DFT results

| Formula | Space group | Case | Method | Remark | Result | measured |
|---|---|---|---|---|---|---|
| tetragonal ZrHfPb$_2$O$_6$ | I4mm, No. 107 | -2% biaxial strain in the (110) plane | DFT-PBEsol | - | volume 13.8 Å^3/atom | - |
| orthorhombic ScBN$_2$ | Pmm2, No. 25 | - | rev-vdW-DF2 | - | ΔE$_f$ -0.91 eV per atom | - |
| rhombohedral VTiN$_2$ | R$\bar{3}$m, No. 166 | - | DFT-PBEsol | - | computed E$_{gap}$ 0.00 eV | - |
| cubic HfSiO$_4$ | F$\bar{4}$3m, No. 216 | - | DFT-PBEsol | without LO-TO splitting | highest optical phonon frequency at Γ 1071 cm-1 | HfSiO4 (I41/amd): highest zone-centre phonon 1022 cm⁻¹ (powder, Raman spectroscopy) |
| Mg3CuO4 | Pm-3m | - | DFT-r2SCAN | - | volume 9.2 Å^3/atom | - |
| 1T-HfSe2 | P-3m1 | - | GW (G0W0@LDA) | - | computed E$_{gap}$ 0.90 eV | band gap 1.1 eV |
| monoclinic Sn$_3$GeSi$_2$N$_8$ | Pm, No. 6 | -0.8% biaxial strain in the (010) plane | DFT-PBE | - | maximum first-shell bond length around silicon 1.839 Å; lattice strain Δd/d$_0$ of the (010) planes 0.381 % | - |
| monoclinic ZnCdO$_2$ | Cm, No. 8 | -2% biaxial strain in the (001) plane | PET-MAD-S 1.6 (machine-learned potential) | - | volume 13.7 Å^3/atom | - |